Simulation summary

ordered Sn$_{0.25}$Ge$_{0.75}$Se$_2$ [P$\bar{4}$, #81] / PET-MAD-S 1.6 (machine-learned potential) / bulk modulus 19 GPa
InTe [R3m] / PET-OMAD-S+D3(BJ) (machine-learned potential) / volume 32.6 Å³ per atom; vs experiment: InTe (Fm-3m): volume 29.22 Å³/atom (diffraction)
Pt$_2$CoFeB$_2$ [Fmm2, #42] / DFT-LDA / density of states within about 0.2 eV of the Fermi level 0.766 states/eV per atom / spin polarisation near the Fermi level -43.06 % / largest spin moment on one atom 2.078 μB
ordered WS$_{0.5}$Se$_{0.5}$Te [P3m1, #156], at 2 GPa / HSE06@PBE / theoretical smallest direct gap 1.573 eV
carbon dioxide [I$\bar{4}$m2, #119] / DFT-LDA / theoretical smallest direct gap 7.966 eV
CdSnSeTe [P3m1], on the lattice of CdZnSeTe / r2SCAN meta-GGA / density of states within about 0.2 eV of the Fermi level 0.161 states/eV per atom / mean Fermi velocity 4.775 10⁵ m/s
GeSc2Se2Te2 [I-4m2] / r2SCAN meta-GGA / volume 26.6 Å³ per atom
Nb$_5$C$_2$N$_3$ [R$\bar{3}$m, #166] / DFT (PBE) / bulk modulus 294 GPa
BeCdSeTe [P3m1, #156] / PET-OMAD-S (machine-learned potential) (remark: without LO-TO splitting) / highest zone-center phonon 454 cm⁻¹
Mn$_2$PBr [Cm, #8], on the lattice of Mn2PCl / HSE06 hybrid DFT / magnetic moment 0.00 μB per atom
NbCoTe2, sheet, -2% biaxial strain in its plane / MACE-MPA-0 (machine-learned potential) / energy relative to the unstrained cell 9.770 meV/atom / mean in-plane stress, positive in tension -2.600 N/m
PbCdAg$_2$ [Fm$\bar{3}$m, #225] / DFT (PBEsol) / theoretical band gap 0.00 eV
TaW [Cmmm], on the lattice of HfW / DFT (PBE) / bulk modulus 178 GPa
alpha-silicon nitride [P31c, #159], +1.5% uniaxial strain along [1-100], other dimensions held / DFT (PBEsol) / energy relative to the unstrained cell 2.740 meV/atom / uniaxial stress, positive in tension 5.887 GPa
wurtzite Si$_{0.5}$Ge$_{0.5}$, -3.6% uniaxial strain along [0001] / Tersoff (force field) / lowest optical phonon at the zone centre (negative if imaginary) 117.1 cm⁻¹
LuNbSe4 [P-6m2], +0.5% biaxial strain in the (0001) plane / PBE+D3(BJ) / volume 23.5 Å³ per atom
Ag$_3$Au [Pmmn, #59], +2.4% uniaxial strain along [010] / EAM (force field) / volume 17.1 Å³ per atom
ordered Ge$_{0.25}$Si$_{0.75}$O$_2$ [Immm, #71] / r2SCAN meta-GGA / lowest optical phonon at the zone centre (negative if imaginary) 214.8 cm⁻¹
PbFCl-type SrFCl / LDA (VWN) / theoretical band gap 5.59 eV
ordered ZnSe$_{0.5}$Te$_{0.5}$ [P3m1, #156], -1% biaxial strain in the (11-20) plane / DFT (PBE) / theoretical smallest direct gap 0.572 eV; vs experiment: unstrained ZnSe0.5Te0.5 (alloy, F-43m): band gap 2.12 eV
ordered Zn$_{0.5}$Cd$_{0.5}$Se$_{0.25}$Te$_{0.75}$ [R3m, #160], -2.4% biaxial strain in the (0001) plane / DFT (PBE) / volume 30.3 Å³ per atom
layered perovskite TiLaKO$_4$ / DFT (PBEsol) / theoretical smallest direct gap 2.560 eV; vs experiment: band gap 4.09 eV (powder)
gallium nitride, +2.4% uniaxial strain along [1-100] / Stillinger-Weber (force field) / lowest optical phonon at the zone centre (negative if imaginary) 169.8 cm⁻¹
fluorite-type strontium fluoride / GLLB-SC / theoretical band gap 12.97 eV
Ti$_2$TaZrSi$_4$ [Cmmm, #65], +0.5% uniaxial strain along [100] / DFT (PBEsol) / lattice constant a 7.382 Å / lattice constant b 8.928 Å / lattice constant c 3.744 Å / density 6.464 g/cm³ / mean distance to the nearest neighbour 2.620 Å / shortest distance from Ti to its first shell of neighbours 2.632 Å
GaAlAsP [Cm], +1.5% uniaxial strain along [100] / r2SCAN meta-GGA / electron effective mass 0.37 electron masses
MgLaLuO4 [I4mm] / HSE06@PBE / theoretical band gap 4.69 eV
ordered Hf$_{0.5}$Ti$_{0.5}$NbN$_2$ [P2/m, #10], +2% uniaxial strain along [010] / DFT (PBEsol) / density of states within about 0.2 eV of the Fermi level 0.399 states/eV per atom / energy relative to the unstrained cell 4.616 meV/atom / uniaxial stress, positive in tension 7.392 GPa
rhombohedral antimony, +1% biaxial strain in the (0001) plane / DFT (PBEsol) / theoretical band gap 0.00 eV; vs experiment: unstrained Sb (amorphous): band gap 0.1 eV
ordered PbSi$_{1.5}$Ge$_{0.5}$C$_2$ [P3m1, #156] / rev-vdW-DF2 / formation energy 0.33 eV per atom
η-Sn$_4$Au [Ccce, #68] / DFT (PBEsol) / density of states within about 0.2 eV of the Fermi level 0.423 states/eV per atom
ferroelectric lithium tantalate [R3c, #161], +2.25% biaxial strain in the (0001) plane, other dimensions held / DFT (PBEsol) / mean distance to the nearest neighbour 1.969 Å / shortest distance from Ta to its first shell of neighbours 1.929 Å / longest distance from Ta to its first shell of neighbours 2.072 Å